Simulation summary

Experiment gives CsGdS2 (R-3m) a = 4.117, c = 24.041 Å (293 K, diffraction). PBEsol predicts that CsGdS2 (space group R-3m) has an a-axis length of 4.081 Å, a c of 23.77 Å, a theoretical density of 5.146 g/cm^3, a mean nearest-neighbour (NN) spacing of 2.938 Å and a mean interatomic distance between sulfur and its 3 nearest neighbouring atoms of 2.772 Å. SCAN gives tetragonal Bi2InAu2Ag (space group P-4m2) a calculated bandgap of 0.00 eV. HSE06 gives orthorhombic Y2La2GePTe2 (space group Cmm2) (2 + 2 superlattice) a V/N of 29.0 Å³/atom. r2SCAN+rVV10 gives monoclinic BiSbNb2O8 (space group Cm) (1 + 1 superlattice) an optical transition energy (median) of 6.149 eV. HSE06 gives monoclinic Ta2YLaO8 (space group Cm) (1 + 1 superlattice) a ΔE_f of -3.38 eV/atom. MACE-MPA-0 (machine-learned potential) predicts that Pd2NiPtSi2 (space group Pmm2) (3 + 3 superlattice) has a polycrystalline shear modulus in the Voigt-Reuss-Hill approximation of 41.00 GPa, a Hill Young's modulus E_H of 114.2 GPa, an isotropic Poisson ratio (VRH) of 0.392, a polycrystalline longitudinal sound velocity of 4.744 km/s, a transverse wave speed c_T in a polycrystalline solid of 1.997 km/s and a Θ_D (elastic) of 278.5 K. HSE06 gives monoclinic BiAl2Rb2AsH2 (space group Pc) (2 + 2 superlattice) a V/N of 26.1 Å³/atom. LDA gives MoWFe2Pt4 (space group P4/mmm) (1 + 1 superlattice) a total magnetic moment per atom of 0.79 μB/atom. SOGGA predicts that TiMgGa (space group P63/mmc) has a V/N of 16.7 Å³/atom. PET-MAD-S 1.6 (machine-learned potential) predicts that triclinic NbTaMg2Ca2N6 (space group P1) (2 + 2 superlattice) has a bulk modulus K of 130 GPa. LDA gives rhombohedral InSc3Se6 (space group R3) (remark: doubtful: it includes the strain energy of another functional's geometry) a ΔE_f of -1.36 eV/atom. r2SCAN+rVV10 predicts that hexagonal Sr3Pb3N2Bi2 (space group P-6m2) (1 + 1 superlattice) has a DOS within ~0.4 eV of E_F of 0.159 states/eV per atom. MVS predicts that hexagonal NiCoLa2 (space group P-6m2) (4 + 4 superlattice) has a DOS within ~0.4 eV of E_F of 0.863 states/eV per atom, a degree of spin polarisation around E_F of -4.55 % and a maximum local spin moment of 1.072 μ_B. rMS-RPBEl predicts that Ta2Zr2In2AlGa (space group P4mm) (1 + 1 superlattice) (remark: doubtful: it includes the strain energy of another functional's geometry) has a ΔE_f of -0.22 eV/atom. As measured, RuO2 (P42/mnm) has a = 4.497, c = 3.105 Å (rutile) and a density of 6.97 g/cm³ (tetragonal, relative density). r2SCAN gives tetragonal RuO2 (ruthenium oxide) (space group P42/mnm) an a-axis length of 4.483 Å, a c of 3.113 Å, a theoretical density of 7.064 g/cm^3, a mean nearest-neighbour (NN) spacing of 1.936 Å and a mean interatomic distance between ruthenium and its 6 nearest neighbouring atoms of 1.970 Å. PBEsol predicts that orthorhombic AuCdTi2 (space group Pmm2) (3 + 3 superlattice) has a V/N of 17.2 Å³/atom.